r2SCAN gives BrF6Li (R-3m) a mean atomic volume of 15 A^3/atom.

HSE06+D3(BJ) predicts that C42H24N16O2 (P-1) (remark: doubtful: the cell isn't fully relaxed) has a mean atomic volume of 11 A^3/atom. When C42H24N16O2 (P-1) is measured, the volume is 10.69 Å³/atom (200 K, diffraction).

r2SCAN predicts that FeTiV3Zr (R3m) has an enthalpy of formation of -0.1 eV/atom.

PBEsol gives Ti3NbC2N2 (R-3m) (on the lattice of Zr3NbC2N2) a calculated band gap of 0.0 eV.

rVV10 predicts that C2V2Zr (Immm) has an enthalpy of formation of -0.6 eV/atom.

r2SCAN+rVV10 gives PbGe4O9 (C2) a calculated band gap of 4.3 eV.

LDA predicts that B2GaIr2 (I4/mmm) (remark: doubtful: it includes the strain energy of another functional's geometry) has an enthalpy of formation of -0.3 eV/atom.

PBEsol predicts that GeLuO6Te (P312) (remark: doubtful: the average over energy may be far from the value at the Fermi level itself, and can even change the other way) has a mean density of states in a window of roughly ±0.2 eV centred on EF of 0.456 states/eV per atom.